{"formula": "Te", "sg": "P3121", "case": "under +4.5% shear between [0001] and [1-100]", "xc": "r2SCAN", "lowest optical phonon at the zone centre (negative if imaginary) [cm⁻¹]": 79.36}
{"formula": "Pt4Pd4Zr", "sg": "Cm", "xc": "PET-OMat-S (machine-learned potential)", "shear modulus (Hill average) [GPa]": 67.82, "Young's modulus (Hill average) [GPa]": 182.3, "highest zone-centre vibration of the computed cell [cm⁻¹]": 192.7, "energy of mixing from ZrPt8 and ZrPd8 in the I4/mmm structure [meV/atom]": -21.27, "Poisson's ratio (Hill average)": 0.344, "longitudinal speed of sound in a polycrystal [km/s]": 4.348}
{"formula": "ordered Ba0.5Sr0.5", "sg": "P-3m1", "xc": "PBEsol", "density of states within about 0.2 eV of the Fermi level [states/eV per atom]": 1.503, "mean Fermi velocity [10⁵ m/s]": 1.937, "Drude plasma energy (mean over directions) [eV]": 1.958, "Drude plasma energy (in the basal plane) [eV]": 1.979, "Drude plasma energy (along c) [eV]": 1.915, "resistivity times mean free path, ρλ (mean over directions) [10⁻¹⁶ Ω m²]": 29.93}
{"formula": "rock-salt InN", "sg": "Fm-3m", "xc": "HSE06", "volume [Å³/atom]": 12.5, "expt.": "InN (P63mc): volume = 15.39 Å³/atom (diffraction)"}
{"formula": "CuNiLaCa", "sg": "Amm2", "xc": "r2SCAN", "energy of formation [eV/atom]": -0.16}
{"formula": "CuRu4Ta3", "sg": "Pmmm", "xc": "HSE06", "density of states within about 0.2 eV of the Fermi level [states/eV per atom]": 0.098, "shear modulus (Hill average) [GPa]": 113.8, "Young's modulus (Hill average) [GPa]": 298.6, "Poisson's ratio (Hill average)": 0.311, "longitudinal speed of sound in a polycrystal [km/s]": 5.443, "transverse speed of sound in a polycrystal [km/s]": 2.849}
{"formula": "ScNi", "sg": "Cmcm", "xc": "r2SCAN", "transverse speed of sound in a polycrystal [km/s]": 2.422, "elastic Debye temperature [K]": 320.1}
{"formula": "ordered Cd0.8Hg0.2Se", "sg": "R3m", "case": "pressurized to 8 GPa", "xc": "r2SCAN", "remark": "without LO-TO splitting", "top optical phonon [cm-1]": 228}
{"formula": "W3Ti2Ta", "sg": "Amm2", "xc": "PBEsol", "phonon-limited resistivity at 300 K [μΩ cm]": 23.0}
{"formula": "CdMgSrH6", "sg": "P312", "xc": "r2SCAN", "mean electronic relative permittivity": 3.900, "long-wavelength refractive index (mean over directions)": 1.975, "birefringence (extraordinary less ordinary index)": -0.108}
{"formula": "PbBaTe2", "sg": "R-3m", "xc": "LDA", "elastic Debye temperature [K]": 176.1}
{"formula": "ZrVCr4", "sg": "F-43m", "xc": "mBEEF", "density of states within about 0.4 eV of the Fermi level [states/eV per atom]": 0.815}
{"formula": "rutile-type ZrO2", "xc": "r2SCAN", "density [g/cm³]": 5.302, "mean distance to the nearest neighbour [Å]": 2.105, "lattice constant a [Å]": 4.868, "lattice constant c [Å]": 3.257, "mean distance from the Zr site to its 6 nearest neighbours [Å]": 2.106, "expt.": "ZrO2 (monoclinic, P21/c): density = 5.65 g/cm³"}
{"formula": "ordered TaGe0.5Si1.5", "sg": "P4mm", "xc": "HSE06", "density of states within about 0.2 eV of the Fermi level [states/eV per atom]": 0.213, "shear modulus (Hill average) [GPa]": 167.4, "Young's modulus (Hill average) [GPa]": 387.2, "Poisson's ratio (Hill average)": 0.156, "longitudinal speed of sound in a polycrystal [km/s]": 6.524, "transverse speed of sound in a polycrystal [km/s]": 4.164}
{"formula": "Ni2TaSi2", "sg": "I4/mmm", "xc": "HISS", "calculated band gap [eV]": 0.00}
{"formula": "Ba3Au2Cd2As4", "sg": "P-3m1", "xc": "HSE06", "shear modulus (Hill average) [GPa]": 32.87, "Young's modulus (Hill average) [GPa]": 81.66, "elastic constant C11 [GPa]": 112.0, "elastic constant C12 [GPa]": 36.26, "elastic constant C13 [GPa]": 26.13, "elastic constant C33 [GPa]": 81.65}
{"formula": "Sn4Ge2Si3C3", "sg": "P1", "xc": "r2SCAN", "energy of formation [eV/atom]": 0.64}
{"formula": "ZnPt6Sc", "sg": "P4/mmm", "xc": "BEEF-vdW", "energy of formation [eV/atom]": -0.68}
{"formula": "AgPt", "sg": "Pm-3m", "xc": "BEEF-vdW", "calculated band gap [eV]": 0.00}
{"formula": "Bi2S2Te", "sg": "C2/m", "xc": "HSE06+D3(BJ)", "mean electron mass [m_e]": 0.17}
{"formula": "Mo2WSe2Te4", "sg": "P3m1", "case": "-1% equibiaxial strain in (0001)", "xc": "SCAN+rVV10", "volume [Å³/atom]": 23.9}
{"formula": "ordered LiAlSe0.5Te1.5", "sg": "P3m1", "xc": "rVV10", "volume [Å³/atom]": 29.1}
{"formula": "Al2GaAsP2", "sg": "I-4m2", "xc": "SOGGA", "volume [Å³/atom]": 21.0}
{"formula": "PtMo2W", "sg": "P4/mmm", "xc": "PBEsol", "bulk modulus [GPa]": 301}
{"formula": "Al4In2P3Sb3", "sg": "P3m1", "xc": "r2SCAN", "remark": "without LO-TO splitting", "top optical phonon [cm-1]": 447}
{"formula": "LaYSn2", "sg": "P4/mmm", "xc": "r2SCAN+SOC", "remark": "doubtful", "mean Fermi velocity [10⁵ m/s]": 2.995}
{"formula": "SnCdTeO6", "sg": "P312", "xc": "PBEsol", "remark": "without LO-TO splitting", "top optical phonon [cm-1]": 655}
{"formula": "ordered Cs1.5Rb1.5Au2I", "sg": "C2/m", "xc": "PBEsol", "remark": "doubtful", "hole mass (harmonic mean over directions) [m_e]": 1.566}
{"formula": "SrRhZn", "sg": "P-6m2", "xc": "HSE06", "bulk modulus [GPa]": 59}
{"formula": "FrK3Cl4", "sg": "Cmmm", "xc": "PBEsol", "shear modulus (Hill average) [GPa]": 8.42, "Young's modulus (Hill average) [GPa]": 21.64, "Poisson's ratio (Hill average)": 0.285, "longitudinal speed of sound in a polycrystal [km/s]": 3.079, "transverse speed of sound in a polycrystal [km/s]": 1.689}
{"formula": "Lu2LiO3H", "sg": "Immm", "case": "constrained to the LiLa2O3H lattice", "xc": "HSE06", "calculated band gap [eV]": 2.86}
{"formula": "HfTe", "sg": "P-6m2", "case": "pressurized to 4 GPa", "xc": "rev-vdW-DF2", "volume [Å³/atom]": 22.8}